formula & symmetry & system & measured & theory & remark & result \\
\hline
As2O3 & P21/c & - & As2O3 (monoclinic, P21/c): band gap = 4.0 eV & r2SCAN+rVV10 & - & calculated direct band gap 3.746 eV \\
In₃AsSb₂ & No. 164 & Se(As), 1 out of 4 & - & GGA-PBEsol & doubtful & electronic DOS in a window of about ±0.4 eV centered on the Fermi energy 0.454 states/eV per atom \\
HfZr2TiO8 & I-42m & neutral O vacancy (4-fold site), 24-atom cell, from the pure elements & - & MACE-MPA-0 (machine-learned potential) & - & ΔE_f 5.3 eV \\
BeGeAs₂ & No. 160 & Ga(Be), 1 out of 7 & - & PET-MAD-S 1.6 (machine-learned potential) & - & ΔE_sub -0.2 eV \\
CdMgSe₂ & No. 160 & (112̄0) surface, t_film = 8.5 Å & - & GGA-PBEsol & - & ionization energy 6.0 eV \\
rock salt scandium mononitride & - & - & bulk modulus = 221 GPa (powder, synchrotron XRD in a diamond anvil cell to 53.9 GPa) & vdW-DF2 & - & K_0 176 GPa \\
Sc₃B₅N₈ & No. 8 & - & - & GGA-PBEsol & - & V/N 9 Å³ per atom \\
zinc blende carborundum & - & - & volume = 10.35 Å³/atom (diffraction) & revPBE & - & V/N 11 Å³ per atom \\
AlCuCoTi & No. 99 & (110) surface, t_film = 4.0 Å & - & GGA-PBE & - & vacuum work function 4.3 eV \\
PdCoFe & No. 107 & (110) surface, t_film = 7.8 Å & - & EAM (force field) & - & γ_surf 1.8 J/m² \\
Co₂Sb & No. 129 & neutral Sb(Co) (12-fold site), simulation box of 24 atoms & - & GGA-PBEsol & doubtful & spin polarization P close to the Fermi level -28.25 %; total magnetization of the cell 6.838 Bohr magnetons \\
YInN2 & P4/mmm & (110) surface, 4.8 Å film & - & GGA-PBE & - & electronic DOS in a window of about ±0.2 eV centered on the Fermi energy 0.097 states/eV per atom \\
Cd2SeTe & R3m & I substituting for Te, under -1.2% of biaxial strain in the (0001) plane ({111} on the underlying cubic axes), 1 in 7 & - & revPBE+D3(BJ) & doubtful: it includes the strain energy of another functional's geometry & ΔE_sub 0.2 eV \\
ScInO₃ & No. 12 & (100) surface, t_film = 5.8 Å & - & GGA-PBE & - & ionization energy 6.1 eV \\
Hg₂SeTe & No. 156 & (112̄0) surface, t_film = 4.4 Å & - & DFT-LDA & - & average nearest-neighbor distance 2.580 Å; separation of the film's two opposite outermost atomic planes 2.939 Å; shortest nearest-neighbor distance 2.532 Å \\
Sn₂S₃Se & - & Zr(Sn) (next to 5 S and 1 Se) in a sheet, 1 out of 12 & - & GGA-PBEsol & - & ionization energy 6.2 eV \\
copper & No. 225 & (311) surface, t_film = 4.3 Å & - & GGA-PBE & - & electronic DOS in a window of about ±0.2 eV centered on the Fermi energy 0.288 states/eV per atom \\
WGeSi & No. 107 & Sb(Ge), 11.1% Sb doping & - & DFT-LDA & - & electronic DOS in a window of about ±0.4 eV centered on the Fermi energy 0.210 states/eV per atom \\
GaBP₂ & No. 115 & Cd(Ga), 1 out of 8 & - & RPBE & - & calculated largest E_g near the Fermi energy 0.263 eV; calculated energy of the lowest unoccupied state relative to the highest occupied state 0.000 eV \\
AlTa₆SiC₄ & No. 187 & neutral Alᵢ, simulation box of 48 atoms & - & r2SCAN+rVV10 & - & electronic DOS in a window of about ±0.4 eV centered on the Fermi energy 0.364 states/eV per atom \\
NiAs-type titanium(II) sulfide & - & (101̄0) surface, t_film = 8.3 Å & - & GGA-PBE & - & calculated E_g 0.0 eV \\
HgCdTe₂ & No. 115 & - & - & GGA-PBEsol & - & highest zone-center phonon frequency of the computed cell 147.2 cm-1; E_mix (ref. HgTe and CdTe, both F4̄3m) 4.624 meV atom⁻¹ \\
Mo₃TiTe₈ & No. 6 & - & - & rSCAN & - & electronic DOS in a window of about ±0.4 eV centered on the Fermi energy 0.447 states/eV per atom \\
MoWN₂ & No. 26 & - & - & r2SCAN meta-GGA & - & electronic DOS in a window of about ±0.4 eV centered on the Fermi energy 0.365 states/eV per atom \\